DFT results

## AgLi3H4Se4 (P2), on the lattice of NaLi3H4Se4
DD-r2SCANH results
theoretical minimum direct band gap: 4.427 eV

## ZrBaF6 (Fm-3m), -2.25% biaxial strain in the (110) plane
DFT (LDA) results
theoretical minimum direct band gap: 6.985 eV

## ordered AgAlS1.5Te0.5 (C2)
evGW0@r2SCAN results
theoretical minimum direct band gap: 2.916 eV

## C6H2F4O2 (P2_1/c), +3% biaxial strain in the (010) plane, other dimensions held
GLLB-SC results
theoretical minimum direct band gap: 5.267 eV

## ordered Sc0.2Al0.8N (Immm), -1.2% biaxial strain in the (001) plane
LAK results
theoretical minimum direct band gap: 2.600 eV
experiment: Sc0.2Al0.8N (wurtzite, P63mc): band gap 5.4 eV (film, optical absorption)

## SnCoMnHf (F-43m)
HISS results
theoretical minimum direct band gap: 1.904 eV
G_VRH: 139.3 GPa
VRH Young's modulus: 337.8 GPa
second-order elastic constant C11: 371.2 GPa
second-order elastic constant C12: 108.2 GPa
second-order elastic constant C44: 144.7 GPa

## AlLiS2 (I-42d)
revM06 results
theoretical minimum direct band gap: 5.942 eV

## Li3PO4 (I-42m)
r2SCANh results
theoretical minimum direct band gap: 8.483 eV
experiment: Li3PO4 (Pnma): optical gap 8.16 eV (single crystal, 293 K, optical absorption edge at K = 100 cm-1)

## ordered In0.75Ga0.25P0.75Sb0.25 (Cm), +3% uniaxial strain along [010]
r2SCAN0 results
theoretical minimum direct band gap: 1.190 eV

## SnCdAg2Te4 (I-42m), -1% uniaxial strain along [001]
M11 results
theoretical minimum direct band gap: 4.511 eV
median optical transition energy: 8.511 eV

## Ga2BPAs2 (Imm2), +2% biaxial strain in the (001) plane
GW (G₀W₀@r2SCAN) results
theoretical minimum direct band gap: 1.318 eV

## Bi2Ba5OS (P4/mmm)
DFT-PBEsol results
theoretical minimum direct band gap: 0.411 eV

## K2TeAt6 (I4/m)
DFT-HSE06 results
theoretical minimum direct band gap: 1.969 eV
hole effective mass m_h* harmonically averaged over directions: 0.644 m_e

## Ruddlesden–Popper Ta2SrK2O7, -2% uniaxial strain along [110]
DFT-PBEsol results
theoretical minimum direct band gap: 2.512 eV

## Cu3Na3P2Se2S6 (P1)
B3LYP results
theoretical minimum direct band gap: 3.299 eV

## GaAlS2Se (Cmc2_1)
rev-vdW-DF2 results
theoretical minimum direct band gap: 2.250 eV

## SnHgAg2S2Te2 (C2)
GW (G₀W₀@r2SCAN) results
theoretical minimum direct band gap: 0.375 eV

## MoH3F3 (R3m)
DFT (LDA) results
theoretical minimum direct band gap: 2.793 eV

## NOCl (Pnma), at 4 GPa
PBEsol+D3(BJ) results
theoretical minimum direct band gap: 1.786 eV

## Si13C (Imm2)
r2SCAN0 results
theoretical minimum direct band gap: 1.245 eV

## SnCa3Se4 (P4/mmm)
sX-LDA results
theoretical minimum direct band gap: 0.600 eV

## Cd3BeS4 (R-3m)
DFT-r2SCAN results
theoretical minimum direct band gap: 0.894 eV

## Hg3Zn5S6Se2 (P3m1), -0.8% biaxial strain in the (0001) plane
DFT-r2SCAN results
theoretical minimum direct band gap: 0.148 eV

## Tl2SiS3 (C2/m), on the lattice of Cs2SiS3
BLYP results
theoretical minimum direct band gap: 2.482 eV
experiment: unstrained Tl2SiS3 (P-1): band gap 2.6 eV